Computed values

Task: estimate the PBEsol+U+SOC result for GdCuO2 (space group R-3m) (remark: doubtful).
Answer: reciprocal of the direction-averaged inverse hole effective mass 1.108 m_e

Q: What does r²SCAN give for orthorhombic TiNiSi (space group Pnma) (-1% uniaxial strain along [100])?
A: The lattice parameter a is 6.070 Å, the unit-cell edge length b is 3.656 Å, the lattice constant c is 6.980 Å, the crystal density is 5.773 g/cm³, the mean nearest-neighbour distance is 2.385 Å and the shortest Si nearest-neighbour distance is 2.293 Å.
As measured, TiNiSi (Pnma) has a = 6.139 Å (powder, Guinier X-ray diffraction, on the paper's own axes).

Q: What does r²SCAN give for Hf2NiSi2 (space group C2/m) (-2.4% biaxial strain in the (001) plane)?
A: The volume is 15.0 Å³/atom.

Task: estimate the SOGGA11 result for CH3I (space group P21/c).
Answer: electron effective mass m* 2.08 m_e

Q: What does r²SCAN give for MoNi3 (space group P63/mmc)?
A: The v_t (polycrystal) is 3.185 km s⁻¹ and the Debye temperature (elastic) is 469.6 K.

Task: estimate the r²SCAN result for ZrFe5B2 (space group #71) (no spin).
Answer: volume 10.4 Å³/atom

Q: What does GGA-PBEsol give for Ni3Ag (space group #25)?
A: The net magnetization is 0.40 μB/atom.

Task: estimate the GGA-PBEsol result for Sr4Ni3As (space group #25).
Answer: Debye temperature (elastic) 228.4 K

Q: What does SCAN+rVV10 give for Cs2AgBiCl6 double perovskite (space group #225)?
A: The electron effective mass m* is 0.37 m_e.

Q: What does r²SCAN give for Mo5Al3 (space group #140) (at 4 GPa)?
A: The lattice parameter a is 9.857 Å, the lattice constant c is 4.938 Å, the crystal density is 7.763 g/cm³, the mean nearest-neighbour distance is 2.553 Å and the mean bond length between the Al site and its 10 nearest neighbours is 2.688 Å.

Task: estimate the r²SCAN result for Fe2CrCSn (space group #123) (remark: doubtful).
Answer: minimum optical phonon frequency ω_min at the Γ point (imaginary modes negative) 152.1 cm-1

Q: What does r²SCAN give for Cu4Cd2HfSnS8 (space group Amm2) (-1.6% uniaxial strain along [100])?
A: The E_strain is 1.303 meV per atom and the tension-positive uniaxial stress is -1.150 GPa.